DFT results

## Sr2GeO4 in Pna2_1, orthorhombic
r²SCAN results
average volume per atom: 14.9 Å3/atom

## (TaxNb1−x)2O5 (x = 0.75) in C2/c, monoclinic, substitutionally disordered alloy
r²SCAN results
average volume per atom: 12.0 Å3/atom

## hafnium niobium telluride (HfNb2Te6) in C2/m, monoclinic
r²SCAN+rVV10 results
average volume per atom: 28.0 Å3/atom

## CaCu3Mn2Ti2O12 in Im-3, cubic, substitutionally disordered alloy
r²SCAN+U results
average volume per atom: 9.7 Å3/atom

## ZnSnxSi1−xAs2 (x = 0.5) in I-42d, tetragonal, substitutionally disordered alloy
r²SCAN+rVV10 results
average volume per atom: 23.1 Å3/atom

## Y5Ge2Sn2 in Cmce, orthorhombic, substitutionally disordered alloy
r²SCAN results
remark: The cell didn't keep the structure that is given, since it was strained by 5%, so its values are those of a distorted form
average volume per atom: 26.4 Å3/atom

## Ta0.476Nb1.524C in P-3m1, random alloy
r²SCAN results
average volume per atom: 14.1 Å3/atom

## lithium nickel chloride (LiNiCl4) in P-1, triclinic
r²SCAN+U+rVV10 results
average volume per atom: 19.7 Å3/atom

## titanium telluride (TiTe4) in P4/mcc, tetragonal
r²SCAN+rVV10 results
average volume per atom: 29.3 Å3/atom

## CdTe0.743Se0.257 in F-43m, random alloy
r²SCAN+rVV10 results
average volume per atom: 32.9 Å3/atom

## Cs2Ge2Se5 in C2/c, monoclinic
r²SCAN+rVV10 results
average volume per atom: 34.7 Å3/atom

## stibnite Sb2S3
r²SCAN+rVV10 results
average volume per atom: 24.7 Å3/atom
experiment: volume = 24.38 Å³/atom (293 K, diffraction)

## chromium fluoride (CrF3) in R-3c, rhombohedral
r²SCAN+U results
average volume per atom: 11.6 Å3/atom

## Ta5Si1.5Ge1.5 in I4/mcm, tetragonal, substitutionally disordered alloy
r²SCAN results
average volume per atom: 16.1 Å3/atom

## chalcopyrite ZnGeP2 in I-42d
r²SCAN results
average volume per atom: 19.9 Å3/atom
experiment: volume = 20.05 Å³/atom (diffraction)

## Zr(Se1−xOx)2 (x = 0.076) in P-3m1, trigonal, substitutionally disordered alloy
r²SCAN+rVV10 results
average volume per atom: 25.2 Å3/atom

## Ca0.5Sr0.5SnO3 in Pnma, random alloy
r²SCAN results
average volume per atom: 12.8 Å3/atom

## In2AsP in I-42d
r²SCAN+rVV10 results
average volume per atom: 26.8 Å3/atom

## Lu0.25Gd1.75O3 in Ia-3, random alloy
r²SCAN results
average volume per atom: 15.5 Å3/atom

## (GdxLa1−x)2CuO4 (x = 0.875) in I4/mmm, tetragonal, substitutionally disordered alloy
r²SCAN results
average volume per atom: 13.1 Å3/atom

## YxLa1−xCoO3 (x = 0.25) in Pnma, orthorhombic, substitutionally disordered alloy
r²SCAN+U results
average volume per atom: 11.7 Å3/atom

## Lu2Ru0.5Ti1.5O7 in Fd-3m, random alloy
r²SCAN results
remark: The cell didn't keep the structure that is given, since the atoms of one kind of site moved 0.12 Å together, so its values are those of a distorted form
average volume per atom: 11.4 Å3/atom

## CaxSr1−xNi4O8 (x = 0.7) in R-3m, rhombohedral, substitutionally disordered alloy
r²SCAN+U results
average volume per atom: 12.2 Å3/atom

## Ba2NiOsO6 in Fm-3m
r²SCAN+U results
average volume per atom: 13.1 Å3/atom
experiment: Ba2NiOsO6 (P-3m1): volume = 13.36 Å³/atom (diffraction)

## ruthenium phosphide (RuP) in Pnma, orthorhombic
r²SCAN results
average volume per atom: 13.5 Å3/atom

## FeB-type YbCu
r²SCAN results
average volume per atom: 21.5 Å3/atom
experiment: volume = 23.26 Å³/atom (diffraction)

## Magnéli phase V8O15
r²SCAN+U results
average volume per atom: 10.1 Å3/atom
experiment: volume = 9.90 Å³/atom (diffraction)

## CuxAg1−xAlS2 (x = 0.625) in I-42d, tetragonal, substitutionally disordered alloy
r²SCAN results
average volume per atom: 19.4 Å3/atom

## InxCa1−xTe (x = 0.233) in Fm-3m, cubic, substitutionally disordered alloy
r²SCAN+rVV10 results
average volume per atom: 31.7 Å3/atom

## ZnSeO3·H2O in P2_1/c, monoclinic
r²SCAN+rVV10 results
average volume per atom: 10.8 Å3/atom

## VxMn1−xB2 (x = 0.75) in P6/mmm, hexagonal, substitutionally disordered alloy
r²SCAN results
average volume per atom: 7.8 Å3/atom

## Cu3Sb0.625As0.375S4 in I-42m, tetragonal, substitutionally disordered alloy
r²SCAN results
average volume per atom: 18.9 Å3/atom